PbCrO(BO3) (Pnma): calculated and measured properties

### Curie-Weiss temperature
| source | value | notes |
|---|---|---|
| r2SCAN+U | 3.3 K | calculated |
| lab | -45 K | - |

### Volume
| source | value | notes |
|---|---|---|
| HSE06 | 12.28 Å³/atom | calculated |
| r²SCAN | 12.18 Å³/atom | calculated |
| r2SCAN+U | 12.21 Å³/atom | calculated |
| r2SCAN+rVV10 | 11.94 Å³/atom | calculated |
| PBE+U | 12.87 Å³/atom | calculated |
| lab | 12.00 Å³/atom | diffraction |